{"compound": "ScAl5N6", "space_group": "P-4m2", "system": "+0.8% biaxial strain in the (110) plane", "method": "MS1", "volume [Å³/atom]": 11.2}
{"compound": "CuAu-ordered GaAlAs2", "space_group": "P-4m2", "system": "at 4 gigapascals", "method": "DFT (LDA)", "volume [Å³/atom]": 21.3}
{"compound": "Ga2Al2PSb3", "space_group": "P3m1", "method": "DFT-PBEsol", "volume [Å³/atom]": 26.5}
{"compound": "K2YBiS4", "space_group": "P2/m", "system": "uniaxial strain ∥ [100]: +2.25%", "method": "PET-OMAD-S (machine-learned potential)", "volume [Å³/atom]": 26.1}
{"compound": "CuNiGe3O8", "space_group": "Cm", "method": "hybrid DFT (HSE06)", "volume [Å³/atom]": 10.3}
{"compound": "AgCuSn2", "space_group": "P4/mmm", "method": "r2SCAN+SOC", "volume [Å³/atom]": 20.1}
{"compound": "Ca2AsPS6", "space_group": "R3", "system": "+0.5% biaxial strain in the (0001) plane", "method": "vdW-DF3-opt2", "volume [Å³/atom]": 24.1}
{"compound": "NbTeS4", "space_group": "C2/m", "method": "HSE06+D3(BJ)", "volume [Å³/atom]": 20.7}
{"compound": "ScInS2", "space_group": "R3m", "system": "-3.6% biaxial strain parallel to (0001)", "method": "DFT-PBEsol", "volume [Å³/atom]": 20.3}
{"compound": "SrMgAg2AlIn", "space_group": "C2/m", "method": "SOGGA", "volume [Å³/atom]": 22.8}
{"compound": "BiSb3S4TeSe", "space_group": "Cm", "method": "HSE06+D3(BJ)", "volume [Å³/atom]": 25.3}
{"compound": "Mg2AlB6", "space_group": "R-3m", "method": "DFT-PBEsol", "volume [Å³/atom]": 9.0}
{"compound": "MoAl2Cu", "space_group": "Pmmm", "method": "DFT (r2SCAN)", "volume [Å³/atom]": 14.1}
{"compound": "MgCd2Se2Te", "space_group": "Cm", "method": "DFT-PBEsol", "volume [Å³/atom]": 29.4}
{"compound": "VPtGe", "space_group": "P21/m", "system": "+1.5% biaxial strain in the (100) plane", "method": "DFT-PBEsol", "volume [Å³/atom]": 14.4}
{"compound": "CuPbAsO4", "space_group": "P-1", "system": "+1.5% biaxial strain parallel to (001)", "method": "PET-OMat-S (machine-learned potential)", "volume [Å³/atom]": 16.6}
{"compound": "SrP", "space_group": "C2/m", "expt.": "SrP (P-62m): volume = 28.14 Å³/atom (diffraction)", "method": "vdW-DF2", "volume [Å³/atom]": 28.4}
{"compound": "Cs4ZnAs2", "space_group": "R-3m", "method": "DFT-PBEsol", "volume [Å³/atom]": 43.7}
{"compound": "MgHgS2", "space_group": "P-4m2", "system": "uniaxial strain ∥ [100]: -1%", "method": "DFT-PBEsol", "volume [Å³/atom]": 23.8}
{"compound": "TaO", "space_group": "R-3m", "system": "at 8 gigapascals", "expt.": "TaO (Fm-3m) at ambient pressure: volume = 10.50 Å³/atom (diffraction)", "method": "MACE-MPA-0 (machine-learned potential)", "volume [Å³/atom]": 11.2}
{"compound": "HfSn2", "space_group": "Cmcm", "method": "HSEsol+SOC", "volume [Å³/atom]": 22.0}
{"compound": "Li2BaTe2", "space_group": "I4/mmm", "method": "rSCAN", "volume [Å³/atom]": 28.8}
{"compound": "HfMnFeP2", "space_group": "F222", "method": "DFT-PBEsol", "volume [Å³/atom]": 12.5}
{"compound": "Mg2Zn3S5", "space_group": "R3m", "method": "MACE-MPA-0 (machine-learned potential)", "volume [Å³/atom]": 21.4}